Task: estimate the mBEEF result for V2PtSi2 (Immm) (remark: doubtful: it includes the strain energy of another functional's geometry).
Answer: E<sub>form</sub> -0.50 eV atom⁻¹

Q: What does HSE06 give for intermetallic ScIrSn (F-43m) (remark: doubtful: it includes the strain energy of another functional's geometry)?
A: The E<sub>form</sub> is -0.82 eV atom⁻¹.

Task: estimate the HSE06 result for L11 PdPt (R-3m) (remark: doubtful: it includes the strain energy of another functional's geometry).
Answer: E<sub>form</sub> -0.05 eV atom⁻¹

Q: What does PBEsol give for lithium zinc aluminum oxide (LiZn<sub>2</sub>AlO<sub>4</sub>) (I-42m)?
A: The E<sub>form</sub> is -2.13 eV atom⁻¹.

Q: What does r2SCAN-L give for intermetallic Pd<sub>2</sub>AuSn<sub>2</sub> (P3m1)?
A: The E<sub>form</sub> is -0.32 eV atom⁻¹.

Q: What does PET-OMat-S (machine-learned potential) give for TaMn4Ru (F-43m)?
A: The E<sub>form</sub> is -0.15 eV atom⁻¹.

Q: What does optB88-vdW give for intermetallic Ti<sub>2</sub>MoCu<sub>6</sub> (P6/mmm) (remark: doubtful: it includes the strain energy of another functional's geometry)?
A: The E<sub>form</sub> is -0.02 eV atom⁻¹.

Q: What does optB86b-vdW give for LiNiO2 (P21/c) (remark: doubtful: it includes the strain energy of another functional's geometry)?
A: The E<sub>form</sub> is -1.48 eV atom⁻¹.
When LiNiO2 (R-3m) is measured, the formation enthalpy is -593.2 kJ/mol (powder, 298 K, high-temperature oxide melt drop solution calorimetry).